{"formula": "InSbS", "sg": "Cm", "xc": "r²SCAN and r²SCAN+rVV10", "highest longitudinal-optic (LO) polar mode frequency [cm⁻¹]": 322}
{"formula": "rocksalt NaCl", "sg": "Fm-3m", "xc": "DFT (r2SCAN)", "εs": 5.5, "expt.": "static permittivity = 5.9 (halite, at 1 MHz)"}
{"formula": "strontium bismuth ruthenium oxide Sr2BiRuO6", "sg": "P2_1/c", "case": "at 300 K", "xc": "DFT (r2SCAN)", "lattice thermal conductivity along the a axis [W m⁻¹ K⁻¹]": 1.4, "lattice thermal conductivity along the b axis [W m⁻¹ K⁻¹]": 1.4, "κph ∥ c [W m⁻¹ K⁻¹]": 1.4}
{"formula": "FeSb2O6", "sg": "P4_2/mnm", "xc": "r²SCAN+U", "heat of formation [eV atom⁻¹]": -1.68}
{"formula": "CrSbSe3", "sg": "Pnma", "case": "at 300 K", "xc": "r²SCAN+rVV10", "force from third-order IFCs as % of that from second-order IFCs at classical thermal displacements": 18, "four-phonon share of heat-carrying phonon scattering in per cent": 12, "coherence contribution to lattice thermal conductivity in percent": 4}
{"formula": "KReO4", "sg": "I41/a", "case": "holes", "xc": "HSE06 + SOC", "remark": "The holes are so heavy that they may hop rather than move in bands, which the calculation assumes", "absolute Seebeck coefficient S(T = 900 K) at doping level N = 1e+18 cm⁻³ [μV K⁻¹]": 904, "absolute Seebeck coefficient S(T = 900 K) at doping level N = 1e+19 cm⁻³ [μV K⁻¹]": 706, "absolute Seebeck coefficient S(T = 900 K) at doping level N = 1e+20 cm⁻³ [μV K⁻¹]": 508, "absolute Seebeck coefficient S(T = 900 K) at doping level N = 1e+21 cm⁻³ [μV K⁻¹]": 310}
{"formula": "hafnium aluminum carbide HfAl4C4", "sg": "P-3m1", "xc": "HSE06 + SOC", "intrinsic charge-carrier density (ni, 300 K) [cm^-3]": 3.7e+20, "intrinsic charge-carrier density (ni, 600 K) [cm^-3]": 4e+20, "intrinsic charge-carrier density (ni, 900 K) [cm^-3]": 4.5e+20}
{"formula": "Rb3Cu2Cl7", "sg": "Ccce", "xc": "r²SCAN+rVV10", "volume [Å³/atom]": 25.8, "expt.": "volume = 26.95 Å³/atom (diffraction)"}
{"formula": "magnesium zinc selenide MgZnSe2", "sg": "Pmc2_1", "xc": "DFT (r2SCAN)", "slope of Eg(T) at T = 300 K [meV/K]": -0.66, "zero-point renormalization of the band gap [meV]": -121, "Eg(300 K) − Eg(static lattice) [meV]": -261, "band gap shift ΔEg at 300 K relative to 0 K [meV]": -140, "average electronic dielectric constant": 5.20}
{"formula": "Mg4SnGe", "sg": "R-3m", "xc": "HSE06 + SOC", "S (undoped, τ ∝ 1/DOS, 300 K) [μV K⁻¹]": 118, "S (undoped, τ ∝ 1/DOS, 600 K) [μV K⁻¹]": 33, "S (undoped, τ ∝ 1/DOS, 900 K) [μV K⁻¹]": 1}
{"formula": "Sr2FeUO6", "sg": "P21/c", "xc": "r²SCAN+U", "rms displacement u_rms of Sr along [100] at T = 298 K [Å]": 0.089, "root mean square displacement (RMSD) of Sr along the crystallographic b axis at 298 K [Å]": 0.092, "rms thermal displacement of Sr atoms parallel to c at 298 K [Å]": 0.090, "rms displacement u_rms of Fe along [100] at T = 298 K [Å]": 0.078, "root mean square displacement (RMSD) of Fe along the crystallographic b axis at 298 K [Å]": 0.078, "rms thermal displacement of Fe atoms parallel to c at 298 K [Å]": 0.074}
{"formula": "LiAsSe2", "sg": "Cc", "xc": "DFT (r2SCAN)", "remark": "signs depend on the cell's orientation", "piezoelectric matrix element d31 (strain-charge form) [pC/N]": 5.4, "piezoelectric matrix element d32 (strain-charge form) [pC/N]": 0.2, "piezoelectric matrix element d33 (strain-charge form) [pC/N]": -12.3, "piezoelectric matrix element d35 (strain-charge form) [pC/N]": -13.2}
{"formula": "SrPdP2O7", "sg": "Imma", "xc": "DFT (r2SCAN)", "remark": "has imaginary modes", "most negative vibrational frequency of the lattice [cm⁻¹]": -22, "frequency of the highest phonon mode [cm⁻¹]": 1263, "maximum ωLO(Γ) [cm⁻¹]": 1262}
{"formula": "Ag2CdGeTeSe3", "sg": "Cm", "xc": "HSE06 + SOC", "S (undoped, τ ∝ 1/DOS, 600 K) [μV K⁻¹]": -544, "S (undoped, τ ∝ 1/DOS, 900 K) [μV K⁻¹]": -354}
{"formula": "SiSeS", "sg": "Ima2", "case": "holes in the valence band", "xc": "r²SCAN + SOC", "absolute Seebeck coefficient S(T = 600 K) at doping level N = 1e+18 cm⁻³ [μV K⁻¹]": 715, "absolute Seebeck coefficient S(T = 600 K) at doping level N = 1e+19 cm⁻³ [μV K⁻¹]": 517, "absolute Seebeck coefficient S(T = 600 K) at doping level N = 1e+20 cm⁻³ [μV K⁻¹]": 319, "absolute Seebeck coefficient S(T = 600 K) at doping level N = 1e+21 cm⁻³ [μV K⁻¹]": 127}
{"formula": "ThCN", "sg": "C2/m", "case": "electrons", "xc": "HSE06 + SOC", "maximum power factor per unit relaxation time (PF/τ) at 300 K [×10¹⁰ W/(m K² s)]": 16, "maximum power factor per unit relaxation time (PF/τ) at 600 K [×10¹⁰ W/(m K² s)]": 28, "maximum power factor per unit relaxation time (PF/τ) at 900 K [×10¹⁰ W/(m K² s)]": 40}